crystal; symmetry; case; measured; theory; volume [Å³/atom]
Au₄PdY; R3m; -; -; HISS; 19.0
cubic CsPbCl3; Pm-3m; +0.5% biaxial strain in the (001) plane; unstrained CsPbCl3 (Pm-3m): volume = 35.22 Å³/atom (diffraction); CHGNet 0.3.0 (machine-learned potential); 38.2
SiSn; P6₃mc; +1% (0001) biaxial strain; -; GFN1-xTB (tight binding); 27.9
Nb₃TaB₄; Pm3̄m; -0.8% [110] uniaxial strain; -; r2SCAN+D3(BJ); 12.0
CrB₃; R3̄m; -; -; LDA; 7.6
TiZrO4; C2/m; -; -; rigid-ion Morse (force field); 13.5
BaSnF6; Fm-3m; -0.8% biaxial strain in the (111) plane; -; r²SCAN; 23.6
WNbZr; Imma; -; -; PBEsol; 18.8